1. MgZr3N in Pmmm, -3.6% biaxial strain in the (100) plane: DFT (LDA) volume per atom 17 Å³ per atom
2. cubic MgSn3 in Pm-3m: DFT (PBEsol) volume per atom 25 Å³ per atom
3. tetragonal Ti2MoAl in P4/mmm: WC volume per atom 16 Å³ per atom
4. A15 V3Au, biaxially strained by +0.8% in the (110) plane: DFT (r2SCAN) volume per atom 14 Å³ per atom; vs measured: unstrained V3Au (Pm-3m): volume = 15.57 Å³/atom (diffraction)
5. monoclinic Sb2Te2S in C2/m: HSE06+D3(BJ) volume per atom 27 Å³ per atom
6. cubic Ni2AuAg in Fm-3m: DFT (r2SCAN) volume per atom 14 Å³ per atom
7. orthorhombic Sr2Ag3 in Immm: DFT (PBEsol) volume per atom 26 Å³ per atom
8. ZrTi3Si4 in Pm: DFT (r2SCAN) volume per atom 16 Å³ per atom
9. MoP2 in C2/m, at 9 GPa: DFT (PBEsol) volume per atom 14 Å³ per atom
10. orthorhombic ScAgAl in Amm2: hybrid DFT (HSE06) volume per atom 19 Å³ per atom
11. tetragonal Li2MgGeTe4 in I-4: CHGNet 0.3.0 (machine-learned potential) volume per atom 31 Å³ per atom
12. monoclinic B2Al2PAs3 in Cm: DFT (PBEsol) volume per atom 17 Å³ per atom
13. rhombohedral Ga3Al2N4P in R3m, biaxially strained by +0.5% in the (10-10) plane: r2SCAN+D3(BJ) volume per atom 12 Å³ per atom
14. cubic Cr3Ge in Pm-3m: DFT (LDA) volume per atom 11 Å³ per atom
15. InGaAl2P4 in Cm, -1.5% biaxial strain in the (001) plane: MS1 volume per atom 21 Å³ per atom
16. Ga7P2Bi4Sb in R3m: r2SCAN+rVV10 volume per atom 28 Å³ per atom
17. triclinic Mg2PbGePAs3 in P1: PET-OMAD-S (machine-learned potential) volume per atom 26 Å³ per atom
18. orthorhombic TaNbW6 in Cmmm: DFT (PBEsol) volume per atom 16 Å³ per atom
19. monoclinic Li2ZnSnSe2Te2 in C2: DFT (LDA) volume per atom 26 Å³ per atom
20. orthorhombic RbAu2PSe4 in I222: rev-vdW-DF2 volume per atom 29 Å³ per atom
21. cubic HfRh2Cu in Fm-3m: DFT (r2SCAN) volume per atom 15 Å³ per atom
22. BaLaZr2O6 in P4/mmm: DFT (PBEsol) volume per atom 14 Å³ per atom
23. Cu4SSeTe2 in P3m1, +1% biaxial strain in the (10-10) plane: hybrid DFT (HSE06) volume per atom 21 Å³ per atom
24. tetragonal SrScNiAs2 in I-4m2: r2SCAN+rVV10 volume per atom 21 Å³ per atom